Computed values

Calculations on rhenium(III) bromide (space group #166) (at 300 kelvin) with r²SCAN+rVV10 yield a 100 × F<sub>cubic</sub>/F<sub>harmonic</sub> at classical thermal displacements of 15, a percentage share of four-phonon interactions in the scattering of heat-conducting phonons of 12 and an off-diagonal contribution to lattice thermal conductivity in percent of 11.
With r2SCAN, we obtain for half-Heusler ZrRuTe a maximum e<sub>33</sub> over all directions of 0.80 C/m², a maximum longitudinal piezoelectric coefficient d<sub>33</sub>* of 6.3 pC/N, a largest shear piezoelectric modulus d of 11.0 pC/N, an absolute value of the hydrostatic piezoelectric modulus d<sub>h</sub> of 0.0 pC/N, a piezoelectric voltage constant g<sub>33</sub> maximized over crystal orientation of 26.7 mV m/N and a square of the maximum thickness-mode electromechanical coupling factor of 1.2 %.
Calculations on Sr<sub>2</sub>InRuO<sub>6</sub> (strontium indium ruthenium oxide) (space group #14) with r2SCAN yield a Sr phonon band center of 132 cm⁻¹, an In phonon band center of 184 cm⁻¹, a Ru phonon band center of 268 cm⁻¹ and an O phonon band center of 390 cm⁻¹.
With r2SCAN, we obtain for magnesium tetraphosphide (space group #14) (at 600 kelvin) a frequency at 50% cumulative lattice thermal conductivity for 100 nm grains of 87 cm⁻¹ and a frequency at 90% cumulative lattice thermal conductivity for 100 nm grains of 235 cm⁻¹.
With HSE06 with spin–orbit coupling, we obtain for hole carriers in La<sub>2</sub>Ti<sub>3</sub>O<sub>9</sub> (lanthanum titanium oxide) (space group #12) a Seebeck coefficient α for a doping density of 1e+18/cm³ at 900 K of 816 uV/K, a Seebeck coefficient α for a doping density of 1e+19/cm³ at 900 K of 617 uV/K, a Seebeck coefficient α for a doping density of 1e+20/cm³ at 900 K of 419 uV/K and a Seebeck coefficient α for a doping density of 1e+21/cm³ at 900 K of 222 uV/K.
With r²SCAN with spin–orbit coupling, we obtain for holes in HfP2 (space group Pnma) (remark: The undoped crystal's own electrons and holes change the coefficient by 10 μV/K or more up to 10²¹ per cm³ at 300 K, up to 10²¹ at 600 K and up to 10²¹ at 900 K, and the second set's often at heavier doping and lower temperature too. Those values, of which some even have their sign reversed, hang on the overlap, and on giving electrons and holes the same relaxation time. r2SCAN can close a real gap. HSE06 gives these bands no gap) a Seebeck coefficient α for a doping density of 1e+18/cm³ at 600 K of -3 uV/K, a Seebeck coefficient α for a doping density of 1e+19/cm³ at 600 K of -3 uV/K, a Seebeck coefficient α for a doping density of 1e+20/cm³ at 600 K of -2 uV/K and a Seebeck coefficient α for a doping density of 1e+21/cm³ at 600 K of 5 uV/K.
As measured, Zr2Cu (I4/mmm) has a volume of 19.33 Å³/atom (diffraction). Calculations on C11b Zr<sub>2</sub>Cu with r2SCAN yield a volumetric expansion from zero-point vibrations relative to the static lattice of 0.27 % of volume, a V(300 K) of 19.48 A^3/atom, a density at 300 K of 6.99 g/cc, a static bulk modulus of 113 GPa, a modulus of hydrostatic compression at a temperature of 0 K of 112 GPa and a modulus of hydrostatic compression at a temperature of 300 K of 110 GPa.
With r²SCAN with spin–orbit coupling, we obtain for hole carriers in alpha-tin(II) sulfide (remark: The undoped crystal's own electrons and holes change the coefficient by 10 μV/K or more up to 10¹⁸ per cm³ at 600 K and up to 10¹⁹ at 900 K, and the second set's often at heavier doping and lower temperature too. Those values hang on the gap, and on giving electrons and holes the same relaxation time. r2SCAN usually makes a gap too narrow. HSE06 gives these bands a gap of 0.66 eV) a Seebeck coefficient α for a doping density of 1e+18/cm³ at 900 K of 57 uV/K, a Seebeck coefficient α for a doping density of 1e+19/cm³ at 900 K of 325 uV/K, a Seebeck coefficient α for a doping density of 1e+20/cm³ at 900 K of 191 uV/K and a Seebeck coefficient α for a doping density of 1e+21/cm³ at 900 K of 64 uV/K.